Computed values

- orthorhombic Ba2YCu3O7 (Y-123) in Pmmm: optB86b-vdW ΔE_f -2.02 eV per atom [expt.: formation enthalpy = -2660 kJ/mol (solution calorimetry)]
- K2Sn2S5 in C2/c: HSE06+D3 ΔE_f -0.93 eV per atom
- rock-salt CaS in Fm-3m: r2SCAN+D4 ΔE_f -2.47 eV per atom [expt.: formation enthalpy = -482 kJ/mol, or -2.5 eV/atom (cubic)]
- hexagonal pentatitanium trisilicide, based on the r2SCAN crystal structure: RPA (remark: from hcp Ti) ΔE_f -0.73 eV per atom [expt.: formation enthalpy = -138.6 kcal/mol (298 K)]